DFT (LDA) gives Hf1 O8 Si1 Sn2 in C2/m, #12 a cell volume per atom of 10.7 Å3/atom. DFT-PBEsol predicts that In1 O3 Sc1 in R32, #155 has a cell volume per atom of 12.2 Å3/atom. When BN (P63/mmc) is measured, the volume is 9.04 Å³/atom (diffraction). DFT (LDA) predicts that h-BN in P6₃/mmc, #194 has a cell volume per atom of 8.7 Å3/atom. DFT (LDA) predicts that Ni2C in I4/mcm (at 8 GPa) has a cell volume per atom of 8.0 Å3/atom. DFT (LDA) gives ordered Ba₀.₂₅Sr₀.₇₅HAs in Imm2, #44 a cell volume per atom of 22.8 Å3/atom. DFT-PBEsol gives tetragonal MnN ((001) plane strained biaxially by +2.4%) a cell volume per atom of 8.8 Å3/atom. DFT-PBEsol predicts that Nb1 O5 V1 in Ama2, #40 has a cell volume per atom of 20.3 Å3/atom. DFT (LDA) gives Ni2 Pt2 W1 in C2/m, #12 a cell volume per atom of 13.0 Å3/atom.